r²SCAN+U run on Co2SiO4 [Pnma] finished: V/N = 11 Å³/atom; vs lab value: volume 10.54 Å³/atom (diffraction)
r²SCAN+rVV10 run on Ba2LuO6V [Fm-3m, #225] finished: V/N = 14 Å³/atom
r²SCAN+U run on Li2FeO3 [P31] finished: V/N = 8 Å³/atom
r²SCAN+rVV10 run on AgCu2LiO4 [C2/m, #12] finished: V/N = 10 Å³/atom
r2SCAN meta-GGA run on RbMgCuC4 [I-4m2] finished: V/N = 29 Å³/atom
r2SCAN meta-GGA run on SnSe [P63mc] finished: V/N = 31 Å³/atom; vs lab value: SnSe (Fm-3m): volume 27.27 Å³/atom (diffraction)
r2SCAN meta-GGA run on MgO4TlV [P31c, #159] finished: V/N = 17 Å³/atom
r²SCAN+U run on Cr3F7 [P-1, #2] finished: V/N = 16 Å³/atom